First-principles data

crystal	symmetry	system	expt.	functional	remark	result
ScSb5Se3Te6	Cm	ultrathin sheet, thickness 1 layer	-	MACE-MPA-0+D3(BJ) (machine-learned potential)	-	ΔH_f -0.33 eV/atom
rutile-type SiO2	-	silicon-site selenium, Se doping level: 12.5%	undoped SiO2 (P42/mnm): optical gap 8.75 eV (single crystal, 290 K, optical absorption threshold)	HISS	-	calculated width of the largest electronic gap close to E_F 4.840 eV; calculated energy of the lowest unoccupied state relative to the highest occupied state 4.840 eV
Sr4AlGa5	Amm2	-	-	DFT-PBEsol	-	ΔH_f -0.43 eV/atom
Fe2GaAl	Pm-3m	gallium-site copper (site 1 of 2), substitution level 1/8	-	PBEsol+DMFT	-	largest local d moment surviving at long times in the paramagnet 1.160 Bohr magnetons; largest instantaneous d-shell magnetic moment 2.008 Bohr magnetons
Fe4Pd4Ni	I4/mmm	-	-	EAM (force field)	without LO-TO splitting	ω_max(Γ) 237 cm^-1
(101)-oriented VRu3Ge2 surface	P4/mmm	film thickness 11.3 Å	-	DFT-PBEsol	-	magnetic moment per atom 0.00 μ_B/atom
Sc4HfN4	I4/m	Ta substituting for Hf, 1 in 4	-	PET-OMat-S (machine-learned potential)	-	substitution energy E_sub 1.03 eV
SnPo	F-43m	(110) surface, 7.6 Å film	-	DFT (r2SCAN)	-	CBM depth below vacuum 4.01 eV
FeIr2Rh	-	film with its surfaces parallel to the (100) planes, ~8 Å thick ({110} of the parent tetragonal lattice), outermost Fe replaced by Co	-	DFT-PBEsol	-	magnetic moment per atom 0.66 μ_B/atom
In5AsSb4	C2/m	neutral Sb vacancy (site 2 of 2), 30-atom cell	-	HISS	-	average DOS within approximately ±0.4 eV of the Fermi level 0.410 states/eV per atom
(010)-oriented Ge3Si surface	P21/m	H-passivated thin film, t = 11.8 Å	-	DFT-PBEsol	-	CBM depth below vacuum 3.50 eV
Zr4InGe	P4/mcc	indium-site cadmium, Cd doping level: 25%	-	DFT-PBEsol	-	average DOS within approximately ±0.4 eV of the Fermi level 0.897 states/eV per atom